PET-OMat-S (machine-learned potential) predicts that orthorhombic NbHfC2 (#69) has a formation energy of -0.79 eV/atom.
HSEsol gives GeO2 (C2221) a computed smallest direct gap of 5.106 eV. In experiments on GeO2 (rutile, P42/mnm), the band gap is 4.68 eV (10 K, optical absorption).
PET-OMat-S (machine-learned potential) predicts that cubic CuPtW6 (#200) has a formation energy of 0.15 eV/atom.
r²SCAN gives orthorhombic AlGaN2 (#26) a hole mass (harmonic mean over directions) of 0.631 m_e.
GGA-PBEsol gives trigonal Ga3As2Sb (#156) (+2.25% shear strain between [11-20] and [1-100]) an energy relative to the unstrained cell of 1.266 meV/atom and a shear stress of 0.818 GPa.
GGA-PBEsol predicts that Al2SbAs (P-4m2) (P222 order) has an energy relative to the P-4m2 order of 0.000 meV/atom.
PET-OMat-S (machine-learned potential) predicts that cubic InSc3N4 (#215) (remark: without LO-TO splitting) has a highest zone-center phonon of 600 cm-1.
GGA-PBEsol predicts that tetragonal WZrC2 (#123) (on the lattice of ZrTaC2) has a mean distance to the nearest neighbour of 2.267 Å and a mean distance from the W site to its 6 nearest neighbours of 2.272 Å.
GGA-PBEsol gives AgCu2Al (F-43m) a lowest optical phonon at the zone centre (negative if imaginary) of 137.1 cm⁻¹.
GGA-PBE gives tetragonal LiNaCl2 (#123) (remark: doubtful) a hole mass (harmonic mean over directions) of 1.272 m_e.
LDA gives orthorhombic tin sesquioxide (#63) (on the lattice of Pb2O3) a computed band gap of 0.93 eV.
AM05 predicts that tetragonal SnZrSr2O6 (#123) has a computed band gap of 2.65 eV.
PBE+U predicts that trigonal ZnPbSSe (#156) has a hole mass (harmonic mean over directions) of 0.565 m_e.
rigid-ion Morse (force field) predicts that tetragonal SnTiBa2O6 (#123) (-2% biaxial strain in the (110) plane) has a volume of 13.1 Å³/atom.
GGA-PBE gives monoclinic InSc6N7 (#12) a formation energy of -1.60 eV/atom.
GGA-PBE predicts that rhombohedral Al2PAs (#160) has a transverse speed of sound in a polycrystal of 3.804 km/s and an elastic Debye temperature of 448.0 K.